Simulation summary

When Ga2S3 (Cc) is measured, the band gap is 2.8 eV.
Q: What does hybrid DFT (HSE06) give for α′-Ga₂S₃ in Cc?
A: The theoretical energy band gap is 2.93 eV.

Experiment gives PbCl2 (Pnma) a band gap of 4.86 eV (orthorhombic, 5 K, from n=1 and n=2 excitons, assumed hydrogenic, exciton series).
Q: What does G₀W₀@HSE06 give for cotunnite (PbCl₂) (r2SCAN+rVV10 optimized structure)?
A: The theoretical energy band gap is 5.83 eV.

In experiments on SrAl2O4 (P21), the band gap is 6.5 eV.
Q: What does an optimally tuned hybrid with spin-orbit coupling give for SrAl₂O₄ in P2₁ (based on the r2SCAN crystal structure)?
A: The theoretical energy band gap is 7.74 eV.

Experiment gives BaPd(IO3)4 (P1) a band gap of 1.97 eV (UV-vis diffuse reflectance).
Q: What does hybrid DFT (HSE06) give for BaPd(IO3)4 in P1 (on the r2SCAN structure)?
A: The theoretical energy band gap is 3.84 eV.